trigonal Sn3SeTe2 (No. 164) was studied in r2SCAN meta-GGA, where its mean atomic volume equals 31 Å³ per atom.

trigonal Ga2Al4As3Sb3 (No. 156) was studied in DFT (PBEsol), where its mean atomic volume equals 26 Å³ per atom.

Within revTPSS, cubic MgTiNi4 (No. 216) is found to have a mean atomic volume of 12 Å³ per atom.

Within PET-OMAD-S (machine-learned potential), rhombohedral Ga2Al5As4Bi3 (No. 160) is found to have a mean atomic volume of 26 Å³ per atom.

Within HSE06 hybrid DFT, monoclinic Y4CuO7 (No. 12) is found to have a mean atomic volume of 13 Å³ per atom.

rhombohedral SiCl3 (No. 148) (P = 0.5 GPa) was studied in DFT-LDA, where its mean atomic volume equals 25 Å³ per atom.

Hf2Mn3Ga (R-3m) (at 5 GPa) was studied in DFT (PBEsol), where its mean atomic volume equals 14 Å³ per atom.

trigonal CsPdO6Br (No. 149) was studied in r2SCAN meta-GGA, where its mean atomic volume equals 17 Å³ per atom.

monoclinic Ba2LaNbO6 (No. 12) was studied in PET-OMat-S (machine-learned potential), where its mean atomic volume equals 17 Å³ per atom. Measurements on it find a volume of 15.61 Å³/atom (300 K, diffraction).

Within r2SCAN meta-GGA, ScPd6Sn2 (P-62m) is found to have a mean atomic volume of 17 Å³ per atom.

tetragonal MoCo3Si5 (No. 119) was studied in PET-OMat-S (machine-learned potential), where its mean atomic volume equals 13 Å³ per atom.

Within PET-OMat-S (machine-learned potential), MgCoGe (P4/nmm) is found to have a mean atomic volume of 16 Å³ per atom.